Calculated properties

Calculations on C2As2F12N2Te4 (P21/c) (at 1 GPa) with PET-MAD-S 1.6+D3(BJ) (machine-learned potential) yield a volume of 17.4 Å³ per atom. Calculations on cubic perovskite LaScO$_{3}$ with GGA-PBEsol yield a volume of 13.1 Å³ per atom. In experiments on LaScO3 (Pnma), the volume is 13.31 Å³/atom (diffraction). Calculations on BAl$_{3}$P$_{3}$As (P3m1) with GGA-PBEsol yield a volume of 18.8 Å³ per atom. Calculations on Cs$_{2}$Cu$_{2}$ZrTe$_{4}$ (C222) (-1.5% biaxial strain in the (001) plane) with PET-OMat-S (machine-learned potential) yield a volume of 33.9 Å³ per atom. Calculations on Ca$_{4}$BiSe$_{2}$Cl (I4/mmm) with SCAN+rVV10 yield a volume of 27.7 Å³ per atom. Calculations on PdPtCoTe$_{6}$ (P312) with GGA-PBEsol yield a volume of 23.3 Å³ per atom. With PET-MAD-S 1.6 (machine-learned potential), we obtain for Zr$_{6}$MoWN$_{12}$ (Cm) (+1.5% uniaxial strain along [010]) a volume of 12.5 Å³ per atom. With TM, we obtain for SrCoCuGa2 (P4/mmm) a volume of 19.0 Å³ per atom. With GGA-PBEsol, we obtain for ordered Ge$_{0.25}$Si$_{0.75}$O$_{2}$ (P2/m) a volume of 8.2 Å³ per atom. With r2SCAN+D3(BJ), we obtain for TaSn$_{2}$Pt$_{2}$S$_{10}$ (C2/m) a volume of 20.9 Å³ per atom. With HSE, we obtain for GeF2 (P4/nmm) a volume of 12.6 Å³ per atom. When GeF2 (P212121) is measured, the volume is 16.73 Å³/atom (diffraction). Calculations on CsKS (Pnma) with SCAN yield a volume of 34.8 Å³ per atom.